DFT results

crystal & space group & system & functional & remark & result & experimental value \\
\hline
Ru₅Ir & #155 & - & rSCAN & - & calculated band gap 0.00 eV & - \\
Ru₃Co & #71 & - & GGA-PBE & - & density of states within about 0.2 eV of the Fermi level 1.387 states/eV per atom; mean Fermi velocity 2.785 10⁵ m/s; spin polarisation near the Fermi level -21.31 %; largest spin moment on one atom 0.962 μB & - \\
B2 AuCd & - & +2.4% biaxial strain in the (001) plane, other dimensions held & GGA-PBEsol & - & mean distance to the nearest neighbour 2.921 Å; shortest distance from Cd to its first shell of neighbours 2.921 Å; longest distance from Cd to its first shell of neighbours 2.921 Å & - \\
BiS2 & C2/m & -0.8% uniaxial strain along [100] & GGA-PBE & - & hole mass (harmonic mean over directions) 0.296 m_e & - \\
Ta₃HfC₂ & #194 & - & revTPSS & - & calculated band gap 0.00 eV & - \\
cubic Laves phase ZrFe₂ & - & -1.5% uniaxial strain along [110] & optB88-vdW & - & density of states within about 0.2 eV of the Fermi level 1.054 states/eV per atom; spin polarisation near the Fermi level -18.38 %; largest spin moment on one atom 1.632 μB & unstrained ZrFe2 (Fd-3m): ordered moment 2.11 μB (single crystal, for Fe, 4.2 K, polarized and unpolarized neutron diffraction) \\
CoZn5O6 & P3m1 & -1% biaxial strain in the (0001) plane & rigid-ion Morse (force field) & - & volume 11.6 Å³ per atom & - \\
MgTiO3 & C2/m & - & GGA-PBE & - & volume 11.8 Å³ per atom & MgTiO3 (R-3): volume 10.25 Å³/atom (diffraction) \\
ordered In₀.₅Al₁.₅O₃ & #8 & on the lattice of GaAl3O6 & GGA-PBE & - & mean electron effective mass 0.37 electron masses & - \\
WSe2 & - & sheet, +1% biaxial strain in its plane & GFN1-xTB (tight binding) & without LO-TO splitting & highest zone-center phonon frequency 306 cm⁻¹ & - \\
Fe3RhN & Pm-3m & -1.6% biaxial strain in the (111) plane & GGA-PBE & doubtful & energy relative to the unstrained cell 5.271 meV/atom; mean in-plane stress, positive in tension -4.778 GPa & - \\
wurtzite BAs & - & - & PW91 & - & volume 14.0 Å³ per atom & BAs (F-43m): volume 13.63 Å³/atom (diffraction) \\
Pt₂CoNiSi₈ & #160 & - & GGA-PBE & - & volume 14.7 Å³ per atom & - \\
LuF₃ & #164 & +3% shear strain between [1-100] and [11-20] & GGA-PBEsol & - & mean distance to the nearest neighbour 2.193 Å; shortest distance from Lu to its first shell of neighbours 2.135 Å; longest distance from Lu to its first shell of neighbours 2.310 Å & - \\
Sn₂AsPCl₂ & - & atomically thin sheet & MACE-MPA-0 (machine-learned potential) & - & formation energy -0.42 eV per atom & - \\
YVO₄ & #65 & at 7.5 GPa & LDA & - & volume 11.3 Å³ per atom & YVO4 (I41/amd) at ambient pressure: volume 13.28 Å³/atom (diffraction) \\
CaMnSiO5 & C2/c & - & PBE+U & - & formation energy -2.82 eV per atom & - \\
AlB₇N₈ & #35 & -0.5% uniaxial strain along [100] & PBE+D3(BJ) & - & longest distance from Al to its first shell of neighbours 1.700 Å; mean transverse strain 0.071 % & - \\
Mo₃SnS₆Se₂ & #156 & - & PBE+D3(BJ) & - & volume 18.9 Å³ per atom & - \\
Ti5Nb3 & Pm & - & SevenNet-0 (machine-learned potential) & - & volume 17.8 Å³ per atom & - \\
SnGe3 & P63mc & - & GGA-PBE & - & density of states within about 0.2 eV of the Fermi level 0.058 states/eV per atom & - \\
GaS & - & atomically thin sheet & GGA-PBEsol & - & formation energy -0.66 eV per atom & - \\
ordered TiSi₀.₅Ge₀.₅ & #187 & -1.6% biaxial strain in the (0001) plane & r²SCAN & - & mean Fermi velocity 3.829 10⁵ m/s; energy relative to the unstrained cell 4.093 meV/atom; mean in-plane stress, positive in tension -2.301 GPa & - \\
Fe7Pt8Ni & Cmmm & at 16 GPa & PET-OMat-S (machine-learned potential) & - & volume 12.5 Å³ per atom & - \\
PtCoFe₆ & #166 & - & PET-OMat-S (machine-learned potential) & - & lowest optical phonon at the zone centre (negative if imaginary) 113.5 cm⁻¹ & - \\
Sn₂CGe & #160 & - & PET-MAD-S 1.6 (machine-learned potential) & - & elastic constant C44 31.87 GPa & - \\
VWCr₂N₂ & #99 & - & GGA-PBEsol & doubtful & calculated band gap 0.00 eV & - \\
ZrWTe4 & Pc & - & r²SCAN & - & mean distance from the Te site to its first shell of neighbours 3.054 Å & - \\
NbWS4 & Cm & - & GFN1-xTB (tight binding) & - & volume 16.3 Å³ per atom & - \\
Sc₂GeSiO₇ & #8 & +2.4% biaxial strain in the (010) plane, other dimensions held & GGA-PBEsol & - & mean electron effective mass 2.48 electron masses & - \\
HfZr₅N₆ & #187 & - & r²SCAN & - & lattice constant a 3.177 Å; lattice constant c 16.44 Å; density 8.303 g/cm³; mean distance to the nearest neighbour 2.285 Å & - \\
ordered CuMnP₀.₂₅As₀.₇₅ & #38 & +2% biaxial strain in the (001) plane & GGA-PBEsol & not the ground state & density 7.565 g/cm³; mean distance to the nearest neighbour 2.378 Å & - \\